We ran PBE on SnTi2PbS6 (P4/mmm, tetragonal) (remark: doubtful) and found that its near-Fermi-level density of states (DOS, window half-width ≈ 0.2 eV) is 0.311 states/eV per atom. We ran rSCAN on TaV2WSi4 (Pmmm) (at 4 GPa) and found that its near-Fermi-level density of states (DOS, window half-width ≈ 0.2 eV) is 0.578 states/eV per atom. We ran PBE on Pd2LaGe2 (I4/mmm, tetragonal) (+4.5% shear strain between [100] and [001]) and found that its near-Fermi-level density of states (DOS, window half-width ≈ 0.2 eV) is 0.565 states/eV per atom, its strain-induced change in total energy is 6.095 meV/atom and its σ_shear is 2.166 GPa. We ran WC on rock-salt YS (Fm-3m) (at 6 GPa) and found that its near-Fermi-level density of states (DOS, window half-width ≈ 0.2 eV) is 0.413 states/eV per atom and its Fermi-surface average of v_F is 9.481 10⁵ m/s. When ZrHf2Nb2N5 (Imm2) is calculated with r²SCAN+SOC, the near-Fermi-level density of states (DOS, window half-width ≈ 0.2 eV) is 0.388 states/eV per atom. We ran PBE on Co3Ru (Pm-3m, cubic) and found that its near-Fermi-level density of states (DOS, window half-width ≈ 0.2 eV) is 1.583 states/eV per atom, its Fermi-surface average of v_F is 2.713 10⁵ m/s, its DOS spin polarization near E_F is -6.02 %, its Voigt–Reuss–Hill shear modulus is 119.7 GPa, its E_Hill is 301.9 GPa and its stiffness matrix element C11 is 307.7 GPa. We ran r2SCAN on BaSrRu2O6 (Imm2) (at 20 GPa) and found that its near-Fermi-level density of states (DOS, window half-width ≈ 0.2 eV) is 0.232 states/eV per atom, its DOS spin polarization near E_F is -80.77 % and its highest spin magnetic moment among all atomic sites is 1.381 Bohr magnetons. When a 2D sheet of Nb2CO2 (-1% biaxial strain in its plane) is calculated with PBEsol, the near-Fermi-level density of states (DOS, window half-width ≈ 0.2 eV) is 0.202 states/eV per atom, the strain-induced change in total energy is 4.516 meV/atom and the mean in-plane 2D stress (positive = tensile) is -4.084 N/m. We ran LDA on BiGaCr6 (P-6m2, hexagonal) and found that its near-Fermi-level density of states (DOS, window half-width ≈ 0.2 eV) is 1.156 states/eV per atom, its highest spin magnetic moment among all atomic sites is 0.000 Bohr magnetons and its DOS spin polarization near E_F is 26.94 %. When CSi7 (Amm2, orthorhombic) (+1.2% biaxial strain in the (100) plane) is calculated with r2SCAN, the near-Fermi-level density of states (DOS, window half-width ≈ 0.2 eV) is 0.053 states/eV per atom, the strain-induced change in total energy is 3.922 meV/atom and the mean in-plane stress (negative in compression) is 2.985 GPa. We ran PBE on Pd2IrTiSi4 (Pm, monoclinic) and found that its near-Fermi-level density of states (DOS, window half-width ≈ 0.2 eV) is 0.281 states/eV per atom. When Co (Fm-3m) is calculated with PBEsol, the near-Fermi-level density of states (DOS, window half-width ≈ 0.2 eV) is 1.119 states/eV per atom, the Fermi-surface average of v_F is 3.872 10⁵ m/s, the DOS spin polarization near E_F is -73.21 %, the Voigt–Reuss–Hill shear modulus is 118.9 GPa, the E_Hill is 306.0 GPa and the stiffness matrix element C11 is 335.9 GPa. Experimentally, Co (Fm-3m) has a Young's modulus of 199.7 GPa (β (fcc), 298 K) and a C11 of 225 GPa (298 K). Experimentally, Co (P63/mmc) has a shear modulus of 78 GPa. When bismuth iron oxide (BiFeO3) (R3c, rhombohedral) (-0.5% biaxial strain in the (0001) plane) is calculated with PBE (remark: not the ground state), the near-Fermi-level density of states (DOS, window half-width ≈ 0.2 eV) is 0.531 states/eV per atom, the DOS spin polarization near E_F is -56.57 % and the highest spin magnetic moment among all atomic sites is 3.418 Bohr magnetons. When unstrained BiFeO3 (perovskite, R3c) is measured, the ordered moment is 3.7 μB (for Fe, neutron diffraction). When PbSiCSn (R3m, rhombohedral) is calculated with r²SCAN+rVV10, the near-Fermi-level density of states (DOS, window half-width ≈ 0.2 eV) is 0.274 states/eV per atom. We ran r²SCAN+D3(BJ) on Sn2SSe3 (P3m1, trigonal) (on the lattice of W2SSe3) and found that its near-Fermi-level density of states (DOS, window half-width ≈ 0.2 eV) is 0.503 states/eV per atom. When B1 carborundum is calculated with LDA, the near-Fermi-level density of states (DOS, window half-width ≈ 0.2 eV) is 0.141 states/eV per atom. When ZnZrSi (P-62m, hexagonal) is calculated with PBE, the near-Fermi-level density of states (DOS, window half-width ≈ 0.2 eV) is 0.310 states/eV per atom. We ran r2SCAN on Sr2ZrRuO6 (I4/m) and found that its near-Fermi-level density of states (DOS, window half-width ≈ 0.2 eV) is 0.273 states/eV per atom, its DOS spin polarization near E_F is -100 % and its highest spin magnetic moment among all atomic sites is 1.466 Bohr magnetons. We ran PBEsol on Al2Co (P-3m1, trigonal) (at 4 GPa) and found that its near-Fermi-level density of states (DOS, window half-width ≈ 0.2 eV) is 0.612 states/eV per atom, its DOS spin polarization near E_F is -0.86 % and its highest spin magnetic moment among all atomic sites is 0.385 Bohr magnetons. When Ag3Cd3AsP2 (P-6, hexagonal) is calculated with PBEsol, the near-Fermi-level density of states (DOS, window half-width ≈ 0.2 eV) is 0.323 states/eV per atom. When TiMoSSe3 (P3m1) (on the lattice of TaMoSSe3) is calculated with rev-vdW-DF2 (remark: doubtful), the near-Fermi-level density of states (DOS, window half-width ≈ 0.2 eV) is 0.189 states/eV per atom. We ran rev-vdW-DF2 on NbTaP2 (Pmm2, orthorhombic) (+3.6% shear strain between [001] and [010]) and found that its near-Fermi-level density of states (DOS, window half-width ≈ 0.2 eV) is 0.203 states/eV per atom, its strain-induced change in total energy is 12.56 meV/atom and its σ_shear is 6.966 GPa. When rutile-type iridium(IV) oxide (-2.4% uniaxial strain along [100]) is calculated with PBE, the near-Fermi-level density of states (DOS, window half-width ≈ 0.2 eV) is 0.510 states/eV per atom, the strain-induced change in total energy is 2.135 meV/atom and the axial stress under uniaxial loading (tensile positive) is -2.428 GPa. We ran PBEsol on CdHgSeTe (R3m, rhombohedral) and found that its near-Fermi-level density of states (DOS, window half-width ≈ 0.2 eV) is 0.492 states/eV per atom and its Fermi-surface average of v_F is 5.377 10⁵ m/s. When HfTiV2N4 (P2/m) is calculated with PBE, the near-Fermi-level density of states (DOS, window half-width ≈ 0.2 eV) is 0.517 states/eV per atom. We ran LAK on In2Au (P-3m1, trigonal) and found that its near-Fermi-level density of states (DOS, window half-width ≈ 0.2 eV) is 0.329 states/eV per atom and its Fermi-surface average of v_F is 11.69 10⁵ m/s. When Sn4InCuAu2 (P2/m, monoclinic) (+0.75% uniaxial strain along [100]) is calculated with optB86b-vdW, the near-Fermi-level density of states (DOS, window half-width ≈ 0.2 eV) is 0.429 states/eV per atom. When TaNb2CN2 (Immm) (+3% biaxial strain in the (001) plane, other dimensions held) is calculated with PBE, the near-Fermi-level density of states (DOS, window half-width ≈ 0.2 eV) is 0.478 states/eV per atom, the strain-induced change in total energy is 40.28 meV/atom and the mean in-plane stress (negative in compression) is 18.28 GPa. When Ti2ZrHfSi4 (Pmmm, orthorhombic) is calculated with r2SCAN, the near-Fermi-level density of states (DOS, window half-width ≈ 0.2 eV) is 0.524 states/eV per atom. We ran PBE on Al6ZnPd (Pmmm, orthorhombic) (-3% uniaxial strain along [100]) and found that its near-Fermi-level density of states (DOS, window half-width ≈ 0.2 eV) is 0.337 states/eV per atom, its strain-induced change in total energy is 3.351 meV/atom and its axial stress under uniaxial loading (tensile positive) is -2.433 GPa. When TaTi3Si4 (Pmmm) is calculated with SCAN, the near-Fermi-level density of states (DOS, window half-width ≈ 0.2 eV) is 0.523 states/eV per atom. We ran PBEsol on HFeS2 (Cmcm, orthorhombic) (remark: doubtful) and found that its near-Fermi-level density of states (DOS, window half-width ≈ 0.2 eV) is 0.738 states/eV per atom.